DFT results

compound; symmetry; system; functional; remark; volume [Å³ per atom]; experiment
AuNi6Pt; No. 123; -0.75% equibiaxial strain in (001); EAM (force field); -; 11.8; -
BeZn7Se7Te; No. 156; -; PET-OMAD-S (machine-learned potential); -; 22.4; -
Ge2HfZrO6; Pm; -; r2SCAN; -; 14.1; -
CrCaBr6; No. 148; -; LDA; -; 25.6; -
BaSrAg2Au2Sn2Se8; P2; +2% biaxial strain in the (001) plane; PET-MAD-S 1.6 (machine-learned potential); -; 28.4; -
TaTi3C2Ge2; Pmm2; +0.8% uniaxial strain along [001]; PET-OMAD-S (machine-learned potential); -; 14.0; -
Pt5Sn2; P4/mmm; +2% uniaxial strain along [110]; r2SCAN; -; 17.7; -
Pu2O2S; P-3m1; -; r2SCAN; -; 17.7; volume 18.13 Å³/atom (diffraction)
Sr3Au6Zn3AlGa2; F222; -1% biaxial strain in the (010) plane; PET-OMAD-S (machine-learned potential); -; 20.8; -
Lu2NiGa; P4/mmm; -; SG4; -; 19.0; -
Pb2AgLaMg; No. 119; -; PET-MAD-S 1.6 (machine-learned potential); -; 26.7; -
AgSc5S8; No. 216; +0.5% equibiaxial strain in (111); SevenNet-l3i5 (machine-learned potential); -; 22.4; -
Ni7Pd2Fe2Mn; No. 25; -3% equibiaxial strain in (001); MACE-MPA-0 (machine-learned potential); -; 11.8; -
Rb3SF; No. 221; -; WC; -; 29.2; -
Cd2Zn3MgS2Se4; No. 8; -; PBEsol; -; 23.7; -
Sc3LaAs4Se4; No. 6; +1.5% equibiaxial strain in (010); N12; -; 20.6; -
InCuAgY; No. 216; -; vdW-DF3-opt1; -; 19.1; -
Bi2ZrNb3P2; No. 156; -; r²SCAN+SOC; -; 20.2; -
WO2; I41/amd; -; PET-OMAD-S (machine-learned potential); -; 10.8; WO2 (P21/c): volume 11.09 Å³/atom (diffraction)
Zr2S3Se; No. 42; P = 12 GPa; rVV10; -; 17.6; -
In4Ir; No. 229; -; optB88-vdW; -; 25.6; -
Ga3Co4W; No. 123; -; OFR2; -; 11.7; -
YbLaSe2S; No. 36; uniaxial strain ∥ [010]: +2.25%; r2SCAN; -; 26.1; -
Rb2Cu2STe; Amm2; -; LDA; -; 31.3; -
AgAu; No. 221; -; PET-MAD-S 1.6 (machine-learned potential); -; 17.8; -
TiMoHfO9; P4mm; -; PBEsol; -; 14.8; -
Pb2NiIr2Ti3Si; No. 38; -; r2SCAN; -; 17.1; -
AlCuTi4; No. 123; -; r2SCAN; -; 16.0; -
Al2Cu5Ti3; No. 123; -; r2SCAN; -; 13.7; -
Zn2GeAs3; No. 8; -; PBEsol; doubtful: it relaxed to a cell whose proportions differ from the given one's by over 8%; 22.1; -
AgMg3Nb6; No. 38; -; HSE06; -; 18.9; -
Au6Si; P4/mmm; -; HSE06; -; 17.7; -